DFT results

formula; space group; system; theory; remark; result; measured
K5Th2F13; Amm2; -; an optimally tuned hybrid (PBE-based); -; "optimally tuned short-range exact-exchange fraction 46.5 %; second central moment of the Wannier function used in the tuning procedure 0.95 Å²"; -
barium rhodium antimonide BaRh2Sb2; I4/mmm, no. 139; non-spin-polarized; DFT (r2SCAN); -; "calculated density 7.80 g/cm^3; cohesive energy of the solid 4.37 eV atom⁻¹; electronic density of states at the Fermi level N(EF) 0.75 per eV per atom"; -
copper gold iodide CuAuI2; P-42m, no. 111; -; r²SCAN+rVV10; -; V/N 30 Å^3/atom; -
LiScSe2; C2/m; gap: HSE06, wavelength: 589, thickness: 500; r²SCAN+D4 with independent particles and HSE06's gap, at long wavelengths; -; "index of refraction n(λ → ∞) at the independent-particle level 2.72; zero-frequency birefringence at the independent-particle level 0.160"; -
Sm-Ni-Zn compound SmNiZn; P-62m, no. 189; -; DFT-PBE; -; V/N 19 Å^3/atom; -
Ni2PdO3; P-3m1; -; DFT (r2SCAN); -; theoretical band gap 0.9 eV; -
cobalt beryllium boride CoBeB; Fmmm, no. 69; -; DFT (r2SCAN); -; V/N 8 Å^3/atom; -
tetragonal InTlSe2; I4/mcm, no. 140; -; DD-RSH-CAM with spin-orbit coupling; -; theoretical band gap 1.0 eV; band gap = 1.18 eV (300 K, optical absorption edge)
parkerite-type Bi2Ni3S2; -; -; DFT (r2SCAN); -; formation energy per atom -0.3 eV atom⁻¹; -
cesium scandium selenide CsScSe2; R-3m, no. 166; -; hybrid DFT (HSE06); -; theoretical band gap 2.2 eV; -
barium nitride BaN2; C2/c, no. 15; -; DFT (r2SCAN); -; "calculated density 4.95 g/cm^3; electronic density of states at the Fermi level N(EF) 0.48 per eV per atom"; -
vanadium iodide VI3; P63/mcm, no. 193; -; r²SCAN+rVV10; -; "calculated density 5.08 g/cm^3; energy relative to the most stable decomposition products 20 meV/atom; cohesive energy of the solid 3.01 eV atom⁻¹"; VI3 (phase not stated): density = 5.21 g/cm³ (298 K)
Mn-Co-Zn compound Mn3Co3Zn; R-3, no. 148; -; DFT (r2SCAN); -; net magnetic moment μ 1.9 μ_B/atom; -
Cu3Si2Te2O13; P2/m, no. 10; -; r²SCAN+D4; the magnetic order is undecided; net magnetic moment μ 0.0 μ_B/atom; -
1T-MnLi2O2; -; compare: mixture; DFT-PBEsol; -; "volume V from the PBE functional revised for solids (PBEsol) 8.98 Å^3/atom; energy of formation ΔEf (GGA-PBEsol) -1.583 eV atom⁻¹; maximum local magnetic moment (PBEsol) 4.04 Bohr magnetons"; volume = 9.38 Å³/atom (diffraction)
Rb2PtAs2; Cmcm; -; hybrid DFT (HSE06); -; theoretical lowest direct bandgap 1.30 eV; -
SrIrGa; Imma; no spin; DFT (r2SCAN); -; V/N 20 Å^3/atom; -
potassium cadmium phosphide KCdP; P63/mmc, no. 194; -; DFT (r2SCAN); -; net magnetic moment μ 0.0 μ_B/atom; -
europium telluride EuTe; P63/mmc, no. 194; -; r²SCAN+D3; -; formation energy per atom -1.9 eV atom⁻¹; EuTe (rock-salt, Fm-3m): formation enthalpy = -389.9 kJ/mol (298 K)
Gd9O3N7; Cm, no. 8; -; DFT-PBE; -; "calculated density 8.52 g/cm^3; energy relative to the most stable decomposition products 37 meV/atom; cohesive energy of the solid 6.20 eV atom⁻¹"; -
Zr-Nb-Ga compound Zr4NbGa3; I4/mcm, no. 140; -; DFT-PBE; -; bulk modulus B 119 GPa; -
lithium calcium phosphide LiCaP; F-43m, no. 216; -; DFT (r2SCAN); -; net magnetic moment μ 0.0 μ_B/atom; -
lanthanum magnesium germanide La2MgGe2; P4/mbm, no. 127; -; DFT-PBE; -; "calculated density 5.67 g/cm^3; energy relative to the most stable decomposition products -46 meV/atom; cohesive energy of the solid 4.25 eV atom⁻¹; electronic density of states at the Fermi level N(EF) 0.42 per eV per atom"; -
NaBaBi; Pnma; -; DFT-PBE; -; formation energy per atom -0.8 eV atom⁻¹; -
cesium potassium silver fluoride Cs2KAgF6; I4/mmm, no. 139; -; r²SCAN+rVV10; -; net magnetic moment μ 0.0 μ_B/atom; -
Cs2P4O11; C2; -; DFT (r2SCAN); -; V/N 19 Å^3/atom; -
GeH4; Imm2, no. 44; -; r²SCAN+D4; -; "calculated density 2.21 g/cm^3; energy relative to the most stable decomposition products 226 meV/atom"; -
Cd2AsBr2; P21/c; -; hybrid DFT (HSE06); -; theoretical band gap 1.9 eV; -
praseodymium iridium boride PrIr2B2; Fddd, no. 70; -; DFT-PBE; -; V/N 15 Å^3/atom; -
rubidium manganese bromide Rb2MnBr4; I4/mmm, no. 139; -; DFT (r2SCAN); -; "calculated density 3.73 g/cm^3; energy relative to the most stable decomposition products 4 meV/atom; cohesive energy of the solid 3.12 eV atom⁻¹"; -
BPO4; Pc, no. 7; -; hybrid DFT (HSE06); -; theoretical band gap 9.2 eV; -
HgTlSbTe3; R-3m, no. 166; -; r²SCAN+rVV10; -; "shear modulus G 11 GPa; Young's modulus of elasticity 31 GPa"; -